Calculated properties

| Formula | Space group | Case | measured | Functional | Result |
|---|---|---|---|---|---|
| B1 ZnO | - | - | ZnO (P63mc): volume = 11.80 Å³/atom (diffraction) | DFT-LDA | volume per atom 9 Å³ per atom |
| rhombohedral BaTiO<sub>3</sub> | R3m | 12 GPa | BaTiO3 (P4mm) at ambient pressure: smallest direct gap = 3.05 eV (298 K, optical absorption) | GLLB-SC | calculated lowest direct band-gap energy E<sub>dir</sub> 4.106 eV |